Calculated properties

- TiMn₂CdO₆ [R3], constrained to the CdMn₂SnO₆ lattice: LAK largest spin moment on one atom 4.472 μB
- Mo₂BaO₄ [Imma]: r²SCAN largest spin moment on one atom 1.809 μB
- TiCrNaS₄ [Cm], external pressure of 5 GPa: LAK largest spin moment on one atom 2.910 μB
- AlMnF₅ [Immm], +2.4% biaxial strain in (100), no Poisson relaxation: mTASK largest spin moment on one atom 4.768 μB; vs observed: unstrained AlMnF5 (phase not stated): ordered moment = 4.05 μB (for Mn, 1.2 K)
- Ba2CrNbO6 [Fm-3m]: DFT-LDA (remark: not the ground state) largest spin moment on one atom 2.650 μB
- RuLa₂LiO₆ [P2₁/c]: SOGGA (remark: not the ground state) largest spin moment on one atom 1.877 μB; vs observed: ordered moment = 2.2 μB (for Ru, give or take 0.2, by neutron diffraction)
- Li2NiO2 [R-3m]: rev-vdW-DF2 largest spin moment on one atom 1.486 μB
- GdNaSe₂ [R-3m]: r²SCAN largest spin moment on one atom 7.020 μB
- NbMnSc₂O₇ [Cm]: HSE largest spin moment on one atom 3.335 μB
- CuCrSi₂Te₆ [R3]: HISS largest spin moment on one atom 3.463 μB
- CuSrO₆I [P312], [1-100] axis strained uniaxially by +1.5%: MGGAC largest spin moment on one atom 1.030 μB
- VHfSi₂O₇ [C2]: WC largest spin moment on one atom 2.491 μB